* MgSiP2 [Pna21], (010) surface, 8.1 Å film: HSE06 CBM depth below vacuum 3.78 eV
* GeSiN2O [Cm], neutral vacant Ge site (Va_{Ge}), under -1.5% of biaxial strain in the (001) plane (on the ordered crystal's own axes), 35-atom cell, from the pure elements: r2SCAN (remark: doubtful: it includes the strain energy of another functional's geometry) formation energy E_f 9.70 eV
* In4Ga4S3Se5 [Pm]: LDA E_f -0.58 eV atom⁻¹
* InGaN2, (010) film, about 12 Å thick (on the ordered crystal's own axes): HSE06@PBE E_vac − E_VBM 5.86 eV
* ordered Ta0.5Nb0.5N(11-20) surface [P-6m2], 8.9 Å film: PBE (remark: doubtful: it includes the strain energy of another functional's geometry) surface energy per unit area 2.56 J m-2
* ordered Hf0.5Zr0.5Al3(1 0 0) surface [I4mm], 8.0 Å film: PBEsol mean distance to the closest neighbouring atom 2.810 angstrom, film thickness measured between the outermost atomic centers 6.230 angstrom, separation of the closest pair of atoms 2.768 angstrom
* AlSe [C2/m], two-dimensional (2D) nanosheet, 1 layer: optB88-vdW calculated bandgap 1.79 eV
* SrPbTi2O6 [P4mm], Cl substituting for O (Cl_{O}) (4-fold site), 8.33% Cl: LDA+U total spin moment m_s of the cell 1 μ_B, highest spin moment of any atom 0.752 μ_B
* La2Hf2O7 pyrochlore: r2SCAN CBM effective mass 2.19 m₀
* cerussite (PbCO3) [Pnma]: WC average volume per atom 13.3 Å3/atom [lab value: volume = 13.50 Å³/atom (diffraction)]
* ordered PbSe0.5Te0.5 [R-3m], neutral interstitial O atom (O_{i}), 28-atom cell: HSE06@PBE calculated largest spacing between adjacent energy levels near the Fermi level 0.845 eV, calculated energy separation between the highest filled and lowest empty states 0.845 eV [lab value: undoped PbSe0.5Te0.5 (alloy, Fm-3m): band gap = 0.3 eV (300 K, optical gap)]
* Si2CGe [P3m1]: PBEsol DOS near E_F (about ±0.4 eV) 0.238 states/eV per atom
* TaNbP2O10 [P4mm]: PBE calculated largest spacing between adjacent energy levels near the Fermi level 3.249 eV, calculated energy separation between the highest filled and lowest empty states 3.249 eV
* CoB(0 0 1) surface [Pnma], 7.8 Å film: PBEsol work function 5.19 eV
* CuSnO2 [P4mm], two-dimensional (2D) nanosheet, 3 layers: rev-vdW-DF2 energy of cleavage 0.27 J m-2
* Sc2InAl2N5 [R3m], Ge substituting for In, 1 in 4: PET-OMAD-S (machine-learned potential) energy of substitution 0.08 eV